DFT results

## TiNbVW [#216], +1.5% biaxial strain in the (001) plane
r²SCAN+rVV10 results
density of states N(E) averaged over approximately EF ± 0.2 eV: 1.607 states/eV per atom
⟨vF⟩: 3.819 10⁵ m/s
strain-induced change in total energy: 5.571 meV per atom
average of the two in-plane principal stresses (tension taken as positive): 3.722 GPa

## TiPt4 [I4/m]
r²SCAN+rVV10 results
ΔHf: -0.7 eV atom⁻¹

## KNaCuAs [#40]
DFT-HSE06 results
density: 3.316 g/cm^3
mean nearest-neighbour distance: 2.779 Å
lattice parameter a: 5.662 Å
cell parameter along the b axis: 7.456 Å
unit-cell parameter c: 9.515 Å
average distance from Na to its 15 nearest neighbors: 3.530 Å

## Y4S5Te [C2/m]
DFT-PBEsol results
remark: without LO-TO splitting
highest-frequency Γ mode without LO–TO splitting: 318 cm^-1

## TiIr [#65], +1.5% biaxial strain in the (001) plane, other dimensions held
DFT-r2SCAN results
remark: without LO-TO splitting
highest-frequency Γ mode without LO–TO splitting: 288 cm^-1

## In4AsPSb2 [#8], +1.2% shear strain between [010] and [100]
DFT-HSE06 results
calculated electronic band gap: 0.3 eV

## ZrMo2N3 [#123]
DFT-PBEsol results
density of states N(E) averaged over approximately EF ± 0.4 eV: 0.630 states/eV per atom

## ZrNbTi2Si4 [#6]
DFT-PBEsol results
volume: 15 Å³/atom

## Al3AsSb2 [#44], at 6 GPa
PBE0 results
calculated electronic band gap: 2.2 eV

## zinc-blende aluminum phosphide [#216], +3% shear strain between [110] and [001]
DFT-PBEsol results
strain-induced change in total energy: 3.432 meV per atom
σ_shear: 1.791 GPa

## Sn2GeSi [I-42d]
DFT-HSE06 results
ΔHf: 0.1 eV atom⁻¹

## Y2ZnIn [#139]
DFT-HSE06 results
volume: 25 Å³/atom

## SbAsO4 [I41/a]
DFT-r2SCAN results
hole eff. mass (directional harmonic avg.): 1.080 m0

## NiMoO3 [#148]
v2-sregTM results
net magnetization: 0.2 μB/atom

## Ca2ZnGa [#225], on the lattice of Ca2AuGa
DFT-r2SCAN results
mean nearest-neighbour distance: 3.141 Å
average nearest-neighbor distance at the 8-coordinate Zn site: 3.141 Å

## LiZnPSe4 [#82]
DFT-PBEsol results
ε(0): 9

## ordered GaSe0.5S0.5 [#156], +1.5% uniaxial strain along [1-100]
HSE06+D3(BJ) results
calculated electronic band gap: 1.9 eV

## Sc2GaAlN4 [P4/mmm], at 1.5 GPa
DFT-r2SCAN results
volume: 10 Å³/atom

## Ba2CuNiO4 [#12], -3% biaxial strain in the (001) plane, other dimensions held
optB88-vdW results
largest local spin magnetic moment μ_spin: 0.444 μ_B

## LaAuAl [#189]
DFT-HSE06 results
remark: doubtful: it includes the strain energy of another functional's geometry
ΔHf: -0.8 eV atom⁻¹

## Ba2SrSc [#216]
DFT-r2SCAN results
density of states N(E) averaged over approximately EF ± 0.2 eV: 1.474 states/eV per atom
⟨vF⟩: 2.133 10⁵ m/s
unscreened plasma energy averaged over polarisation directions: 2.480 eV
ρ × λ (directional average): 22.86 10⁻¹⁶ Ω m²

## Cd5MgSTe5 [#156]
DFT-PBEsol results
hole eff. mass (directional harmonic avg.): 0.203 m0
GH: 13.22 GPa
Young's modulus E in the Hill approximation: 35.89 GPa
second-order elastic constant C11: 60.37 GPa
second-order elastic constant C12: 34.62 GPa

## Cs2PbCl2At2 [#139], +2% uniaxial strain along [110]
DFT (LDA) results
strain-induced change in total energy: 1.291 meV per atom
uniaxial stress (tension positive): 0.498 GPa

## LaRuGe [#194]
DFT-PBEsol results
ρ(300 K): 55 μΩ·cm

## Zr2GaN [#166]
SevenNet-0 (machine-learned potential) results
GH: 44.29 GPa
Young's modulus E in the Hill approximation: 119.9 GPa
second-order elastic constant C11: 196.5 GPa
second-order elastic constant C12: 90.41 GPa
second-order elastic constant C13: 119.0 GPa
second-order elastic constant C33: 182.0 GPa

## SbSeCl [#12], +3% biaxial strain in the (100) plane, other dimensions held
PET-MAD-S 1.6+D3(BJ) (machine-learned potential) results
lowest optical-branch frequency at the BZ center (negative for an imaginary mode): -26.76 cm^-1

## Ba3Sr3As4P2 [#189]
DFT-PBEsol results
volume: 32 Å³/atom

## τ-manganese aluminum, +1% uniaxial strain along [100]
DFT-PBEsol results
volume: 13 Å³/atom

## TiNb2Mo2N5 [#156]
DFT (LDA) results
density of states N(E) averaged over approximately EF ± 0.2 eV: 0.406 states/eV per atom

## Be2CuGaS4 [#121]
PET-MAD-S 1.6 (machine-learned potential) results
bulk modulus B: 89 GPa

## CdTiO3 (cadmium titanate) [#161]
evGW0@r²SCAN results
calculated smallest valence-to-conduction band gap at the same k-point: 4.188 eV
expt.: CdTiO3 (Pnma): band gap 2.8 eV (powder, diffuse reflectance)

## tetragonal silicon disulfide, -4.5% uniaxial strain along [001]
HSEsol results
calculated electronic band gap: 4.2 eV